- Ti<sub>2</sub>CO(10-14) (space group R-3m), sites: 1: RPA, on RPBE's structures H adsorption energy (RPA) 0.05 eV
- ordered In<sub>0.5</sub>Al<sub>0.5</sub>Se (space group Pnma): r2SCAN+rVV10 hydrogenic donor binding energy 45.1 meV, donor Bohr radius 8.9 Å, static dielectric constant for point-charge screening 17.6
- Cs<sub>10</sub>AgCu<sub>4</sub>Nb<sub>4</sub>SbTe<sub>20</sub> (space group C2): r2SCAN V/N 41.1 A^3/atom
- CdInSbTe (space group R3m), H at an interstitial site: a hydrogen-like model (on r2SCAN's band mass) (remark: a hydrogen-like estimate) donor energy level below the bottom of the conduction band 0.00 eV, depth ΔE of the deepest defect level from the closer of E<sub>c</sub> and E<sub>v</sub> 0.00 eV
- K<sub>3</sub>GaCrN<sub>4</sub> (space group Pnna): r2SCAN magnetic moment 0.00 μ_B/atom
- sodalite-type Ca<sub>4</sub>Al<sub>6</sub>O<sub>13</sub>: HSE06 V/N 14.8 A^3/atom; vs observed: volume = 15.12 Å³/atom (diffraction)
- Cs<sub>2</sub>C<sub>2</sub>O<sub>4</sub> (space group Pbam): r2SCAN+rVV10 signed distance to the hull of all other phases (positive above) 32 meV/atom
- Co<sub>3</sub>CuAl<sub>4</sub> (space group Im-3m): r2SCAN theoretical density 6.14 g/cm3, signed distance to the hull of all other phases (positive above) 25 meV/atom, crystal binding energy relative to isolated atoms 4.50 eV per atom, density of states at the Fermi energy 0.33 per eV per atom